First-principles data

1. ScInAl2N4 in #10: MACE-MPA-0+D3(BJ) (machine-learned potential) lowest optical phonon at the zone centre (negative if imaginary) 137.9 cm⁻¹
2. AgSn4 in #139: HSE06 volume 25.0 Å³ per atom
3. Pt in #194: MEAM (force field) energy relative to the fcc structure 11.36 meV/atom
4. Y2Ir2In in #71, (100)-plane biaxial strain: +3%, cell clamped out of plane: LDA density of states within about 0.2 eV of the Fermi level 0.691 states/eV per atom, energy relative to the unstrained cell 31.41 meV/atom, mean in-plane stress, positive in tension 7.484 GPa
5. YTiCu2 in #123: HSE06 (remark: doubtful) lowest optical phonon at the zone centre (negative if imaginary) 121.1 cm⁻¹
6. GeSbTe3 in #11: LDA (remark: without LO-TO splitting) top optical phonon 184 cm⁻¹
7. ScIn2N3 in Imm2: rSCAN calculated band gap 1.41 eV
8. ZnSc2SnN4 in #82: HSE06 energy of formation -0.85 eV per atom
9. KICl2 in #194: r²SCAN mean electron mass 0.90 electron masses
10. Mg2ZnO3 in #71, under uniaxial strain of +1.6% in the [001] direction, other dimensions fixed: HSE06 calculated band gap 4.59 eV
11. CsHSe in Ama2: PET-MAD-S 1.6 (machine-learned potential) bulk modulus 10 GPa
12. Zn4SSeTe2 in P3m1: PET-MAD-S 1.6 (machine-learned potential) volume 24.8 Å³ per atom
13. TlAlMo2O8 in #164: r²SCAN (remark: doubtful: two programs disagree under PBEsol) birefringence (extraordinary less ordinary index) -0.057
14. Zr2VTiSi4 in Pm: MACE-MPA-0 (machine-learned potential) bulk modulus 140 GPa
15. CdAg5 in #216: HISS lowest optical phonon at the zone centre (negative if imaginary) -38.90 cm⁻¹
16. PbBi2TiO6 in R3: PBEsol elastic constant C13 61.19 GPa, elastic constant C33 69.09 GPa, elastic constant C44 21.38 GPa, Poisson's ratio (Hill average) 0.414, longitudinal speed of sound in a polycrystal 3.486 km/s, transverse speed of sound in a polycrystal 1.337 km/s
17. cubic diamond (C): PBEsol volume 5.6 Å³ per atom [lab value: volume 5.67 Å³/atom (diffraction)]
18. V2AlC in #166: r²SCAN (remark: doubtful) Drude plasma energy (along c) 3.870 eV
19. HgInCl in #216: HSE06 calculated smallest direct gap 2.339 eV
20. Rb2Sb2STe2Se in #1: PBEsol (remark: doubtful) mean electronic relative permittivity 7.687, long-wavelength refractive index (mean over directions) 2.773
21. Cs3TaS2Po2 in #42: PBEsol (remark: without LO-TO splitting) top optical phonon 433 cm⁻¹
22. HfTiAg in P4/nmm: HSE06 volume 18.9 Å³ per atom
23. Mg4HgSeTe4 in I-4: MACE-MPA-0 (machine-learned potential) (remark: without LO-TO splitting) top optical phonon 249 cm⁻¹
24. Mg2PdH4 in I4/mmm: PBEsol volume 8.9 Å³ per atom